Simulation summary

| Crystal | Space group | System | Functional | Remark | Result | experimental value |
|---|---|---|---|---|---|---|
| CrRh4 | I4/m | -1% uniaxial strain along [100] | rev-vdW-DF2 | - | magnetic moment per atom 0.31 Bohr magnetons per atom | - |
| TaPd6In | P4/mmm | - | DFT (r2SCAN) | - | volume 15.6 Å3/atom | - |
| La2NiSn3 | Pmm2 | - | DFT-PBEsol | - | volume 26.0 Å3/atom | - |
| ZrAuIn | F-43m | - | PET-OMAD-S (machine-learned potential) | - | volume 22.0 Å3/atom | - |
| Ca2YS3 | P-3m1 | -3% uniaxial strain along [0001] | DFT (r2SCAN) | - | mean transverse strain ε_trans 0.852 % | - |
| MgSiO3 post-perovskite | - | - | rSCAN | - | enthalpy of formation -2.89 eV atom⁻¹ | MgSiO3 (I): formation enthalpy -1548.9 kJ/mol, or -3.2107 eV/atom (298.15 K, HF solution calorimetry) |
| TiMo2Al | Ama2 | - | WC | doubtful: it includes the strain energy of another functional's geometry | enthalpy of formation -0.26 eV atom⁻¹ | - |
| B2NP | Pmn2_1 | -0.75% uniaxial strain along [010] | PBEsol+D3 | - | volume 8.5 Å3/atom | - |
| PbRuTeO6 | P312 | +1% biaxial strain in the (0001) plane | DFT-PBEsol | - | magnetic moment per atom 0.22 Bohr magnetons per atom | - |
| Ba2LaNbO6 | C2/m | +2% uniaxial strain along [010] | DFT-PBEsol | without LO-TO splitting | top zone-centre optical mode 747 cm-1 | - |
| CaMgAu2Si | I-4m2 | - | HSEsol | - | calculated band gap Eg 0.00 eV | - |
| Li2ThGeSe4 | P2/m | - | DFT-PBEsol | - | volume 22.7 Å3/atom | - |
| Sn4S2SeTe | Cm | - | DFT (LDA) | doubtful: it includes the strain energy of another functional's geometry | enthalpy of formation -0.43 eV atom⁻¹ | - |
| NaAuHPS4 | P1 | - | DFT-PBEsol | doubtful: the cell and its end members may not have kept one structure | E_mix (ref. Au2HPS4 and Na2HPS4, both P1) -0.812 meV atom⁻¹ | - |
| AlSb | F-43m | +2.25% shear strain between [110] and [001] | DFT (r2SCAN) | - | minimum optical phonon frequency ω_min at the Γ point (imaginary modes negative) 311.3 cm-1 | - |
| Al5AsSb4 | R3m | - | HSEsol | - | calculated band gap Eg 1.13 eV | - |
| MoAl2 | Cmmm | - | PET-OMat-S (machine-learned potential) | without LO-TO splitting | top zone-centre optical mode 395 cm-1 | - |
| CuAl5 | P2/m | - | DFT-PBEsol | without LO-TO splitting | top zone-centre optical mode 347 cm-1 | - |
| Ta2WSnTe8 | P3m1 | - | r2SCAN+rVV10 | - | enthalpy of formation -0.17 eV atom⁻¹ | - |
| HfZrO4 | Cmmm | - | DFT (LDA) | - | volume 12.2 Å3/atom | - |
| LaMnSbO6 | P312 | -2% biaxial strain in the (10-10) plane | PBEsol+DMFT | - | maximum PM-phase persistent d-shell moment 2.961 Bohr magnetons; largest equal-time local magnetic moment of any d shell 3.160 Bohr magnetons | - |
| BaGaAlSe4 | P4/nbm | +1.5% biaxial strain in the (001) plane | r2SCAN+D3(BJ)-ATM+SOC | - | calculated Eg^dir 2.584 eV | - |
| AsTaO4 | Cm | - | r2SCAN+D3(BJ)-ATM | - | volume 14.0 Å3/atom | - |
| PbNbP2O8 | C2/m | on the lattice of BaNbP2O8 | DFT (r2SCAN) | - | average distance from each atom to its closest neighbor 1.672 Å; average nearest-neighbor distance at the 6-coordinate Pb site 2.751 Å | - |
| LaPt5P | P4/mmm | - | PET-OMat-S (machine-learned potential) | - | B0 162 GPa | - |
| CsHS | P2_1/m | +0.5% biaxial strain in the (010) plane | DD-RSH-CAM | - | calculated band gap Eg 6.01 eV | - |
| Mg2PN3 | Cmc2_1 | +1% uniaxial strain along [001] | MACE-MPA-0 (machine-learned potential) | - | volume 11.1 Å3/atom | unstrained Mg2PN3 (Cmc21): volume 10.87 Å³/atom (diffraction) |
| Ga4PSb3 | R3m | - | DFT-PBEsol | - | enthalpy of formation -0.14 eV atom⁻¹ | - |
| LiAgAl2S4 | I-42m | - | DFT (r2SCAN) | - | average ε∞ 4.625; direction-averaged n(0) 2.151; refractive index difference ne − no 0.033 | - |
| hexagonal La2O3 | P-3m1 | +1.5% uniaxial strain along [11-20] | PET-OMAD-S (machine-learned potential) | doubtful: it relaxed to a cell whose proportions differ from the given one's by over 8% | volume 15.9 Å3/atom | unstrained La2O3 (Ia-3): volume 18.62 Å³/atom (diffraction) |
| Ba2Sr2O3 | Cmm2 | - | vdW-DF-C09 | - | calculated band gap Eg 0.45 eV | - |
| Zn3AsCl2I | Pm | on the lattice of Zn3PCl2I | DFT (r2SCAN) | - | calculated Eg^dir 1.677 eV | - |